Simulation summary

[DFT-HSE06] ZnGaPS [R3m]: cell volume per atom = 20.2 Å^3/atom
[r²SCAN+rVV10] O10Sn3Sr4 [I4/mmm, no. 139]: cell volume per atom = 13.8 Å^3/atom
[DFT-HSE06] Al14Ca11O32 [C2, no. 5]: cell volume per atom = 15.2 Å^3/atom
[DFT-r2SCAN] Ge2Te3 [C2/m, no. 12]: cell volume per atom = 38.9 Å^3/atom
[DFT-r2SCAN] Na2Sn4Sr [C2/c, no. 15]: cell volume per atom = 30.4 Å^3/atom; vs measured: volume 30.15 Å³/atom (293 K, diffraction)
[DFT-HSE06] AlMgO4Sc [R3m, no. 160]: cell volume per atom = 10.7 Å^3/atom
[HSE06+D3] AsGaInP [R3m, no. 160]: cell volume per atom = 23.4 Å^3/atom
[r²SCANh] yttrium molybdate [Pba2, no. 32]: cell volume per atom = 16.6 Å^3/atom; vs measured: volume 16.54 Å³/atom (293 K, diffraction)
[DFT-r2SCAN] B4Ca2Ir2Ru3 [Fmmm, no. 69]: cell volume per atom = 13.8 Å^3/atom
[DFT-r2SCAN] HgMgSe2 [Pmn21, no. 31]: cell volume per atom = 27.8 Å^3/atom
[r²SCAN+U] O7SrV3 [Pmmn, no. 59]: cell volume per atom = 13.6 Å^3/atom; vs measured: volume 13.39 Å³/atom (175 K, diffraction)
[optB86b-vdW] 1T-germanium diiodide: cell volume per atom = 35.5 Å^3/atom; vs measured: GeI2 (P-6m2): volume 32.94 Å³/atom (diffraction)